Crystal  Symmetry  Case  Theory  Remark  Result  observed
Cs<sub>2</sub>BaBr<sub>4</sub>  I-42d  -  r2SCAN+rVV10  -  shear modulus μ 9 GPa; E 23 GPa  -
Sr<sub>2</sub>InGe(10-2)  P2<sub>1</sub>/m  -  r2SCAN+rVV10  -  work function Φ 2.85 eV  -
Mg<sub>5</sub>ZnO<sub>6</sub>  C2/m  -  derived from AMSET without the carriers' screening of phonons (r2SCAN's bands fitted to HSE06's, with spin-orbit coupling), and from the phonons' Boltzmann equation (r2SCAN)  -  maximum n-type thermoelectric figure of merit at 900 K (κ<sub>L</sub> scaled from 300 K) 0.0334  -
Sc<sub>2</sub>RuZn<sub>3</sub>  R-3m  -  DFT (r2SCAN)  -  mean atomic volume 16.2 Å^3/atom  -
Mn<sub>4</sub>H<sub>7</sub>  P-43m  -  r2SCAN+rVV10  -  E<sub>f</sub> -0.08 eV/atom  -
Tl<sub>3</sub>AsS<sub>3</sub>  R3m  -  DD-r2SCANH with spin-orbit coupling  -  calculated bandgap 1.62 eV  -
Sc<sub>3</sub>SeS<sub>2</sub>  P-3m1  without spin polarization  DFT (r2SCAN)  -  E<sub>f</sub> -2.01 eV/atom  -
ScTeS  Cmcm  temperature: 300, mass of: S, mass: 127.6  Boltzmann equation in r2SCAN+rVV10, with S's mass set to 127.6  without scattering by electrons; metallic, and in good metals electrons carry most of the heat; the lattice part leaves out scattering by electrons, so may be too high  b-direction κ<sub>ph</sub> at room temperature from the Peierls–Boltzmann equation at the r²SCAN level, with one element assigned a different atomic mass 2.35 W/(m K); r²SCAN Boltzmann transport lattice thermal conductivity κ<sub>lat</sub> along c at room temperature with an artificial mass for one element 8.80 W/(m K)  -
Sb<sub>3</sub>Te<sub>2</sub>S  P-3m1  -  vdW-DF-cx  -  theoretical density 6.17 g/cm³; E<sub>hull</sub> (compound itself excluded from the hull) 3 meV per atom; total density of states (TDOS) at E<sub>F</sub> 0.01 per eV per atom  -
CaMoN<sub>3</sub>  C2/m  -  hybrid DFT (HSE06)  -  calculated bandgap 1.87 eV  -
Cs<sub>4</sub>ZnP<sub>2</sub>  R-3m  -  strained cells' stresses (r2SCAN+U)  -  longitudinal elastic constant c<sub>l</sub> (input to AMSET) 23 GPa  -
A15 Nb<sub>3</sub>Au  -  -  r2SCAN, at 300 K with vibrations  -  vibrationally corrected r²SCAN volume at room temperature 17.90 Å^3/atom  volume = 17.73 Å³/atom (diffraction)